Ti₂Fe₄O₉ (P3̄) by DFT-r2SCAN (remark: the magnetic order is undecided) → net moment 0.53 μB/atom
BaAgIn4 (Cmcm), (010) surface by DFT-r2SCAN → surface energy 0.54 J/m2
CaSnO₃ (calcium stannate) (Pnma) by DFT-HSE06 → energy of formation -2.30 eV/atom
Ti₁₂Zr₄SrBa₁₅O₄₈ (R3m) by DFT-HSE06 → volume 13.3 Å³/atom
Rb2CaH4 (I4/mmm) by an estimate of Ce³⁺'s light (r²SCAN+U ΔSCF and a learned potential's force constants) → estimated Stokes shift of Ce³⁺ 0.30 eV, estimated width of each of Ce³⁺'s two emission bands at 300 K 332 meV
InNbO4 (P2/c) by DFT-r2SCAN → density 6.22 g/cm³, energy above competing phases -54 meV/atom, cohesive energy 5.88 eV/atom
SnSi26C27 (F-43m) by r²SCANh → net moment 0.00 μB/atom
Ir₈Fe (I4/mmm) by DFT-r2SCAN → elongation of the equilibrium shape 1, flatness of the equilibrium shape 1.01, share of the equilibrium shape on its main form of face 62 %, mean surface energy of the equilibrium shape 2.59 J/m², formation energy of a 5 nm particle 0.268 eV per atom, sphericity of the equilibrium shape 0.93
Ga₂CoSe₄(0001) surface (P3̄m1) by r²SCAN+rVV10 → work function 4.41 eV
tetragonal barium titanate by DFT-HSE06 → calculated band gap 3.31 eV; vs experiment: band gap 3.3 eV (n-type)
Zn2TiO4 (P4322), Ti on Zn's site by the study of a defect (r²SCAN, against HSE06's band edges, with one trapped carrier's self-interaction removed) → defect's formation energy in mid-gap, under the growth that favours it -1.94 eV
Ga₇InSe₂₀(001) surface (Cm) by r²SCAN+rVV10 → surface energy 0.24 J/m2
Sc2SeS2 (Immm) by derived from HSE06, and from the study of doping limits (r²SCAN, against HSE06's band edges) → span between the two doping limits 2.05 eV
Na₂HfCl₆ (sodium hexachlorohafnate) (R3̄) by HSE06+D3 → volume 24.7 Å³/atom
ZnSr₂TeO₆ (C2/m) by HSE06 with spin-orbit coupling where it matters, over all directions → mean electron mass 0.35 m_e
Cd₁₁Ba(110) surface (I4₁/amd) by DFT-r2SCAN → work function 3.54 eV